Task: estimate the GW (G0W0@PBE) result for ordered Mg0.5Zn0.5O [P4/mmm] (-4.5% uniaxial strain along [100]).
Answer: calculated smallest direct gap 4.597 eV
As measured, Mg0.5Zn0.5O (alloy, P63mc) has a band gap of 4.5 eV (film).

Q: What does PBE give for BiPbO2Cl [Cmcm]?
A: The calculated smallest direct gap is 2.040 eV.
Experimentally, BiPbO2Cl (Cmcm) has an optical gap of 2.45 eV (at an unstated temperature, by diffuse reflectance, on a powder).

Task: estimate the GW (G0W0@LDA) result for rock-salt silver(I) bromide (-0.5% biaxial strain in the (111) plane).
Answer: calculated smallest direct gap 3.910 eV
Measurements on unstrained AgBr (phase not stated) find a smallest direct gap of 4.44 eV (4.2 K, exciton peak plus binding energy, optical absorption).

Task: estimate the PBE0@PBE result for ZnSe (zinc(II) selenide) [P3m1] (on the lattice of ZnS).
Answer: calculated smallest direct gap 3.809 eV
Experiment gives unstrained ZnSe (F-43m) a band gap of 2.8 eV (bulk).

Task: estimate the optB88-vdW result for TaNb2VO10 (tantalum niobium vanadium oxide) [Amm2].
Answer: calculated smallest direct gap 1.988 eV

Task: estimate the PBE+D3(BJ) result for CdSn2ZnO4 [P4mm].
Answer: calculated smallest direct gap 1.335 eV

Task: estimate the PBE result for In3AlP2As2 [Pmm2] (+3% biaxial strain in the (001) plane).
Answer: calculated smallest direct gap 0.290 eV

Task: estimate the GLLB-SC result for Ti4N4SO [Cm].
Answer: calculated smallest direct gap 3.632 eV

Q: What does HSE06 give for La2ZnTiO6 (lanthanum zinc titanate) [Fm-3m]?
A: The calculated smallest direct gap is 4.590 eV.
In the lab, La2ZnTiO6 (P21/c) shows a band gap of 3.9 eV (powder, diffuse reflectance).

Q: What does WC give for Rb2PtI6 (rubidium hexaiodoplatinate) [Fm-3m] (+3% biaxial strain in the (001) plane, other dimensions held)?
A: The calculated smallest direct gap is 0.505 eV.
As measured, unstrained Rb2PtI6 (Fm-3m) has a band gap of 1.33 eV (powder).

Q: What does HSE06@PBE give for Li2NbBiO6 (lithium niobium bismuth oxide) [R3] (+3.6% biaxial strain in the (0001) plane, other dimensions held)?
A: The calculated smallest direct gap is 2.658 eV.

Q: What does r2SCAN+D3(BJ) give for Mg2Pb (magnesium plumbide) [Fm-3m]?
A: The calculated smallest direct gap is 0.686 eV.

Q: What does HSE06 give for W3MoS8 [Imm2] (-3% biaxial strain in the (010) plane)?
A: The calculated smallest direct gap is 1.926 eV.
As measured, Mo0.25W0.75S2 (alloy, P63/mmc) has a band gap of 2.27 eV (1 layer, 300 K, scanning tunnelling spectroscopy).

Q: What does PBE0 give for Sc2InGaN4 (scandium indium gallium nitride) [P21/m]?
A: The calculated smallest direct gap is 3.324 eV.

Q: What does PBE0@PBE give for SnHf2N4 (tin hafnium nitride) [Imma]?
A: The calculated smallest direct gap is 3.478 eV.

Q: What does HSE03 give for Mg2AsI [R3m]?
A: The calculated smallest direct gap is 1.291 eV.